Calculated properties

Calculations on MnFe₄Si₃ (Amm2, orthorhombic) with r²SCAN yield a volume per atom of 11.6 Å³ per atom.
With the study of a defect (r2SCAN+rVV10, against HSE06's band edges), we obtain for a hydrogen interstitial defect (Hᵢ) in HgCd₃S₄ (P4̄3m, cubic) an E_f(defect) at EF = (EV + EC)/2 for the most favorable chemical potentials of 0.91 eV.
With r²SCAN, we obtain for Ca₄ReN₄ (P1̄, triclinic) a bulk modulus of 93 GPa.
With r²SCAN, we obtain for SrMg12 (I4/mmm) a net spin moment of 0.00 μB/atom.
Calculations on Ga₇Sb(BF₄)₈ (I4̄2m, tetragonal) with r²SCAN yield a volume per atom of 15.9 Å³ per atom.
Calculations on the (116) surface of CaAl2Ge2 (I4/mmm) with r²SCAN yield a γ_surf of 0.50 J/m².
Calculations on double perovskite lanthanum magnesium titanate with r2SCANh yield a volume per atom of 12.1 Å³ per atom. Experimentally, La2MgTiO6 (P21/c) has a volume of 12.10 Å³/atom (diffraction).
Calculations on Zn₈(SO)(O₂)₇ (R3, rhombohedral) with r²SCAN yield an ε∞ (r2SCAN) of 4.08.